DFT results

Q: What does DFT (LDA) give for Ba2PbZr3O9 (space group C2) (+1.2% biaxial strain in the (100) plane)?
A: The hole effective mass (harmonic mean over directions) is 1.391 m_e.

Q: What does DFT-HSE06 give for ordered AlZrSe1.5S1.5 (space group Pm)?
A: The density of states N(E) averaged over approximately E_F ± 0.2 eV is 0.240 states/eV per atom.

Task: estimate the PET-OMat-S+D3(BJ) (machine-learned potential) result for TiSn2S3Se3 (space group R3) (+2% uniaxial strain along [11-20]).
Answer: strain energy E_s 2.431 meV atom⁻¹ and uniaxial stress (tension positive) 1.679 GPa

Task: estimate the SevenNet-0 (machine-learned potential) result for Ga5N3As2 (space group C2).
Answer: E_f -0.12 eV atom⁻¹

Task: estimate the DFT-PBEsol result for CoRuAl (space group I4mm).
Answer: calculated band gap 0.00 eV

Task: estimate the rev-vdW-DF2 result for Li2GeCl4 (space group I4/mmm) (remark: without LO-TO splitting).
Answer: maximum zone-center phonon frequency (no LO-TO splitting) 438 cm^-1

Q: What does TASK give for CsHg4Bi3 (space group P4/mmm) (remark: doubtful)?
A: The density of states N(E) averaged over approximately E_F ± 0.2 eV is 0.381 states/eV per atom.

Q: What does DFT-r2SCAN give for CoCuBi (space group F-43m) (remark: doubtful)?
A: The density of states N(E) averaged over approximately E_F ± 0.2 eV is 1.149 states/eV per atom, the average v_F is 3.098 10⁵ m/s and the spin polarisation in the vicinity of the Fermi level is -65.42 %.

Q: What does HSE06+D3 give for La2GeBr2 (space group P-3m1)?
A: The mean atomic volume is 34.0 Å^3/atom.

Q: What does HSE06+D3 give for Zr2TiS3Se3 (space group R3) (+1% uniaxial strain along [11-20], other dimensions held)?
A: The calculated direct band gap is 1.487 eV, the strain energy E_s is 0.765 meV atom⁻¹ and the uniaxial stress (tension positive) is 1.256 GPa.

Task: estimate the DFT-r2SCAN result for NbN (space group I41md).
Answer: bulk elastic modulus 332 GPa
In the lab, NbN (hexagonal epsilon-NbN, P63/mmc) shows a bulk modulus of 373.3 GPa (ceramic, 300 K, ultrasonic interferometry).

Q: What does DFT-HSE06 give for CuScSe2 (space group P3m1)?
A: The calculated band gap is 1.66 eV.

Task: estimate the PBEsol+DMFT result for FeCo2Ge (space group P4/mmm).
Answer: largest long-lived d-shell local moment in the paramagnetic state 2.454 μB and largest instantaneous d-electron local moment 2.677 μB

Task: estimate the r²SCAN+rVV10 result for C8H18N4O6 (space group P21/c) (at 2 GPa) (remark: doubtful).
Answer: hole effective mass (harmonic mean over directions) 5.762 m_e

Q: What does HSE06+D3 give for C2H6Hg2O6Se2 (space group C2/c) (at 6 GPa)?
A: The mean atomic volume is 11.0 Å^3/atom.

Task: estimate the DFT-HSE06 result for Zn7S5SeTe (space group R3m) (+1% uniaxial strain along [0001]).
Answer: calculated direct band gap 1.116 eV, strain energy E_s 0.740 meV atom⁻¹ and uniaxial stress (tension positive) 1.111 GPa